{"formula": "ZnZr2N", "sg": "#63", "xc": "DFT-PBEsol", "cell volume per atom [Å³/atom]": 15}
{"formula": "NiSc5Mg4", "sg": "#123", "xc": "DFT-r2SCAN", "cell volume per atom [Å³/atom]": 22}
{"formula": "lutetium tantalate", "sg": "#88", "xc": "MACE-MPA-0 (machine-learned potential)", "cell volume per atom [Å³/atom]": 12, "experiment": "LuTaO4 (P2/c): volume = 11.92 Å³/atom (diffraction)"}
{"formula": "ZnCu2La3", "sg": "#123", "xc": "DFT-PBEsol", "cell volume per atom [Å³/atom]": 24}
{"formula": "Ag7AuGa2Sb", "sg": "Cm", "xc": "DFT-r2SCAN", "cell volume per atom [Å³/atom]": 18}
{"formula": "Cd2Hg6Se3STe4", "sg": "#6", "xc": "DFT-r2SCAN", "cell volume per atom [Å³/atom]": 32}
{"formula": "CoNbP", "sg": "#62", "xc": "DFT-r2SCAN", "cell volume per atom [Å³/atom]": 13}
{"formula": "barium chromate", "sg": "#63", "xc": "DFT-r2SCAN", "cell volume per atom [Å³/atom]": 18, "experiment": "BaCrO4 (Pnma): volume = 15.38 Å³/atom (diffraction)"}
{"formula": "Ta2LaSiGeC", "sg": "#99", "xc": "DFT-r2SCAN", "cell volume per atom [Å³/atom]": 18}
{"formula": "SnCs2BrClI2", "sg": "#12", "xc": "DFT-PBEsol", "cell volume per atom [Å³/atom]": 43}
{"formula": "ZnBe3O4", "sg": "#121", "xc": "r2SCAN+D3(BJ)-ATM", "cell volume per atom [Å³/atom]": 8}
{"formula": "Nb2TaSc3C6", "sg": "#12", "xc": "PET-MAD-S 1.6 (machine-learned potential)", "cell volume per atom [Å³/atom]": 12}
{"formula": "Co4IrFe", "sg": "#47", "xc": "SevenNet-l3i5 (machine-learned potential)", "remark": "not the ground state", "cell volume per atom [Å³/atom]": 11}
{"formula": "PtFr2H2", "sg": "#139", "xc": "DFT-r2SCAN", "cell volume per atom [Å³/atom]": 28}
{"formula": "NiTiMg", "sg": "#129", "xc": "PET-OMat-S (machine-learned potential)", "cell volume per atom [Å³/atom]": 16}
{"formula": "W5TaMo3", "sg": "Imm2", "xc": "EAM (force field)", "cell volume per atom [Å³/atom]": 16}
{"formula": "AgCd4Pd4", "sg": "#44", "xc": "DFT-PBEsol", "cell volume per atom [Å³/atom]": 17}
{"formula": "Hg3Cd2STe4", "sg": "#8", "xc": "PET-OMat-S (machine-learned potential)", "cell volume per atom [Å³/atom]": 35}
{"formula": "Al2Ag2SeS3", "sg": "#5", "xc": "PET-OMat-S (machine-learned potential)", "cell volume per atom [Å³/atom]": 22}
{"formula": "NiCoSi2", "sg": "#4", "xc": "DFT-PBEsol", "cell volume per atom [Å³/atom]": 11}
{"formula": "wurtzite HgTe", "sg": "P63mc", "xc": "DFT-r2SCAN", "cell volume per atom [Å³/atom]": 36, "experiment": "HgTe (F-43m): volume = 33.85 Å³/atom (diffraction)"}
{"formula": "Be6CdHgS8", "sg": "F-43m", "xc": "DFT-PBEsol", "cell volume per atom [Å³/atom]": 17}
{"formula": "CuMoNbTi", "sg": "#216", "xc": "DFT-PBEsol", "cell volume per atom [Å³/atom]": 15}
{"formula": "MoHfTi2C4", "sg": "#12", "xc": "DFT-PBEsol", "cell volume per atom [Å³/atom]": 10}